compound  symmetry  method  volume [A^3/atom]  measured
PbTi3  P6_3/mmc  GGA-PBEsol  17.9  -
rock-salt SnTe  Fm-3m  GGA-PBEsol  30.9  volume 31.55 Å³/atom (diffraction)
ordered PbSe0.25S0.75  Pm-3m  GGA-PBE  27.8  -
CdSb  Pbca  GGA-PBEsol  28.4  volume 28.46 Å³/atom (diffraction)
BiSbBr6  C2  PBE+D3(BJ)  34.7  -
Cd3F2Br2Cl2  Fmmm  SevenNet-0 (machine-learned potential)  29.9  -
InGaSc3AlN6  Cm  GGA-PBEsol  13.2  -
Ti2GeSi3  C2  GGA-PBE  14.7  -
InSbSe3  R3m  MACE-MPA-0+D3(BJ) (machine-learned potential)  25.5  -
GaAlBN3  Pm  PET-OMat-S (machine-learned potential)  9.3  -
YInN2  P4/mmm  GGA-PBEsol  13.5  -
Nb3TaN4O4  Cm  GGA-PBE  13.7  -
GaAl2InPAs3  Pm  GGA-PBEsol  23.4  -
rock-salt RbBr  Fm-3m  GGA-PBEsol  40.0  volume 40.65 Å³/atom (diffraction)
Mg4AsBr3Cl2  P-62m  LDA  25.2  -
WS2 (tungsten disulfide)  P6_3/mmc  PET-OMAD-S+D3(BJ) (machine-learned potential)  16.5  volume 17.68 Å³/atom (diffraction)
Ta2LiNaO6  R3  r²SCAN  12.0  -
AlGaO3  R32  SevenNet-l3i5+D3(BJ) (machine-learned potential)  9.2  -
NiRu2  P-3m1  GGA-PBEsol  12.6  -
GaCu2BS4  I-4  GGA-PBEsol  15.9  -
orthorhombic MgGeN2  Pna21  GGA-PBEsol  11.8  -
Sn8AuPd  C222  GGA-PBE  25.5  -
FeCoSi4  R-3m  r²SCAN  12.6  -
AlIn2BSb4  Pmm2  MACE-MPA-0 (machine-learned potential)  29.7  -